VCr5W2 (C2) by SevenNet-l3i5 (machine-learned potential) → mean atomic volume 12.9 Å³/atom
iron metagermanate clinopyroxene by DFT (PBEsol) → mean atomic volume 11.0 Å³/atom; vs measured: volume 11.36 Å³/atom (diffraction)
Hf2CBi (P63/mmc, hexagonal) by SevenNet-0 (machine-learned potential) → mean atomic volume 18.3 Å³/atom
Sc12Ir2TeSe3 (P-6, hexagonal) by PET-OMAD-S (machine-learned potential) → mean atomic volume 19.9 Å³/atom
Cu12Al3Ag (C2/m, monoclinic) by EAM (force field) (remark: doubtful: it relaxed to a cell whose proportions differ from the given one's by over 8%) → mean atomic volume 13.3 Å³/atom
BaRuIrGe2 (I-4m2, tetragonal) by DFT (PBEsol) → mean atomic volume 20.1 Å³/atom
L10 PtHg by r²SCAN+rVV10 → mean atomic volume 17.3 Å³/atom; vs measured: volume 16.88 Å³/atom (diffraction)
Au5Cu (P4/mmm, tetragonal) by r²SCAN+SOC → mean atomic volume 16.4 Å³/atom